DFT results

- CoIrRuTa (space group Pmmm): PET-OMat-S (machine-learned potential) atomic volume 14 A^3/atom
- SnSi₅ (space group P3m1), -0.5% isotropic strain within the (0001) plane: PET-MAD-S 1.6 (machine-learned potential) atomic volume 22 A^3/atom
- HgMgSeTe (space group R3m): PBE+D3(BJ) atomic volume 31 A^3/atom
- 51R-SiC (space group R3m): PBE atomic volume 10 A^3/atom; vs measured: volume = 10.34 Å³/atom (51-layer polytype, diffraction)
- GaIn₂P₃ (space group Imm2), -0.8% [001] uniaxial strain: r2SCAN atomic volume 24 A^3/atom
- ScGa2In3N6 (space group C2/m), +3% uniaxial strain along [001]: MACE-MPA-0 (machine-learned potential) atomic volume 12 A^3/atom
- Ni₂Rh₂LaSm (space group Imm2): PET-OMat-S (machine-learned potential) atomic volume 17 A^3/atom
- cubic Laves phase Ir₂La: PBEsol atomic volume 19 A^3/atom; vs measured: volume = 18.92 Å³/atom (diffraction)
- TiHf₂C₃ (space group I4/mmm): PBE atomic volume 12 A^3/atom
- TiOS (space group P3m1): rev-vdW-DF2 atomic volume 15 A^3/atom
- ordered SnSe₀.₅Te₀.₅ (space group P4/mmm), +0.75% isotropic strain within the (100) plane: MACE-MPA-0 (machine-learned potential) atomic volume 31 A^3/atom
- MgSnO3 (space group R3c), -3% uniaxial strain along [0001]: PET-OMat-S (machine-learned potential) atomic volume 11 A^3/atom
- In₂CTe (space group R3m), -1% isotropic strain within the (0001) plane: PBEsol atomic volume 24 A^3/atom
- Sn₂K₂H₅Br (space group P4/mmm), at a pressure of 1 GPa: r2SCAN+rVV10 atomic volume 20 A^3/atom
- PtNiPd₂Ge₄ (space group Pm), +1.5% isotropic strain within the (100) plane: PBEsol atomic volume 15 A^3/atom
- NaMnSb (space group P4/nmm), +1% uniaxial strain along [110]: PBEsol atomic volume 23 A^3/atom
- Ni₃Rh₃Mn₂ (space group P4̄m2): PBE atomic volume 13 A^3/atom
- Pb₃SnS₄ (space group Cmmm), at a pressure of 6 GPa: LDA atomic volume 23 A^3/atom
- Nb4ZnPbC2 (space group P-6m2): PBE atomic volume 16 A^3/atom
- CuNiCo₃ (space group R3m), -0.8% [0001] uniaxial strain: EAM (force field) atomic volume 11 A^3/atom
- Sc3AlB2N6 (space group Cm): PBEsol atomic volume 10 A^3/atom
- Cr₂ZrHf₂N₅ (space group R3m), +1% isotropic strain within the (0001) plane: PBEsol atomic volume 10 A^3/atom
- In3As2Sb (space group Imm2): PBEsol atomic volume 30 A^3/atom
- Cu₃Co₅ (space group Fmm2), -0.5% isotropic strain within the (010) plane: MEAM (force field) atomic volume 11 A^3/atom